Simulation summary

HSE06 hybrid DFT run on Cu4SnP10 [R3m] finished: calculated band-gap energy = 1.05 eV
r2SCAN+D3(BJ) run on ReTi3S8 [Pmm2, orthorhombic] finished: calculated band-gap energy = 0.00 eV
HSE06@PBE run on PbGe3Se4 [Pm] finished: calculated band-gap energy = 1.11 eV
HSE06@PBE run on Zr2PbSrO6 [Pmm2, orthorhombic], +1.5% strain applied along the [010] axis finished: calculated band-gap energy = 4.78 eV
DFT-LDA run on SnGeS2 [Pmn2_1, orthorhombic], sheared by +1.8% between the [001] and [100] axes finished: calculated band-gap energy = 0.68 eV
HSE06@PBE run on Cd5Mg3Te8 [Amm2, orthorhombic], Amm2-ordered, unlike-pair fraction 54% finished: calculated band-gap energy = 1.86 eV
DFT (PBE) run on NiVF [R3m, rhombohedral], -2.25% (0001) biaxial strain, out-of-plane dimension fixed finished: calculated band-gap energy = 0.00 eV
HSE06 hybrid DFT run on TiHfAs2Br2, two-dimensional (2D) nanosheet, in-plane strain: +4%, biaxial finished: calculated band-gap energy = 2.27 eV
r2SCAN meta-GGA run on InSb [P4/mmm, tetragonal], P4/mmm symmetry prior to optimization finished: calculated band-gap energy = 0.00 eV [measured: InSb (F-43m): band gap = 0.17 eV (298 K, direct)]
rev-vdW-DF2 run on WMoS4 [P-6m2] finished: calculated band-gap energy = 0.88 eV [measured: WMoS4 (alloy, P63/mmc): band gap = 1.4 eV (photoluminescence at ambient conditions)]
HSE06 hybrid DFT run on Pb3ZrTi2O9 [P4mm] finished: calculated band-gap energy = 2.89 eV
DFT-LDA run on TaRbCs2O8 [I-42m, tetragonal] finished: calculated band-gap energy = 3.44 eV
r2SCAN meta-GGA run on ZrSnSr2O6 [I4/m, tetragonal] finished: calculated band-gap energy = 4.80 eV
HSE06@PBE run on Janus SnSSe [P3m1] finished: calculated band-gap energy = 1.40 eV [measured: SnSSe (alloy, P-3m1): band gap = 1.59 eV (nanostructure, diffuse reflectance)]
GW (G0W0@PBE) run on ZB InP finished: calculated band-gap energy = 1.18 eV [measured: band gap = 1.35 eV (cubic (-43m))]
vdW-DF run on MoW3Se8 [Pmm2, orthorhombic], -0.75% equibiaxial strain in (010) finished: calculated band-gap energy = 0.88 eV
HSE06@PBE run on ZrSi2O6 [C222], on the lattice of GeSi2O6 finished: calculated band-gap energy = 6.23 eV
DFT (PBEsol) run on NbCs3O8 [I-42m, tetragonal] finished: calculated band-gap energy = 2.68 eV
PBE+D3(BJ) run on AlGaAsSb [R3m, rhombohedral], -1% equibiaxial strain in (0001) finished: calculated band-gap energy = 0.00 eV
HSE06@PBE run on ZrCdO2Br2 [P4mm, tetragonal], under 2 GPa pressure finished: calculated band-gap energy = 2.91 eV
DFT (PBE) run on Heusler Co2FeGe, under 10 GPa pressure finished: calculated band-gap energy = 0.00 eV
GW (G0W0@PBE) run on SnGeSeTe [Pmc2_1, orthorhombic], +2% equibiaxial strain in (100) finished: calculated band-gap energy = 0.61 eV
r2SCAN meta-GGA run on Ga3AlO6 [R3, rhombohedral], +1% equibiaxial strain in (0001) finished: calculated band-gap energy = 3.56 eV [measured: Al0.5Ga1.5O3 (alloy, monoclinic beta, C2/m): band gap = 5.15 eV (film, XPS energy loss onset)]
r2SCAN+D3(BJ) run on In2SeS [P6_3mc, hexagonal] finished: calculated band-gap energy = 0.96 eV